Simulation summary

crystal  symmetry  theory  ΔE_f [eV atom⁻¹]  experiment
BaWNiAs2  I-4m2  SevenNet-0 (machine-learned potential)  -0.51  -
PdRuGd  Imma, no. 74  PBEsol  -0.49  -
BeAl2Te4  I-4  r²SCAN  -0.53  -
D023 Al₃Zr  -  PBEsol  -0.51  formation enthalpy -206.4 kJ/mol (D023 tetragonal (tI16), 298 K, solution calorimetry in liquid Al)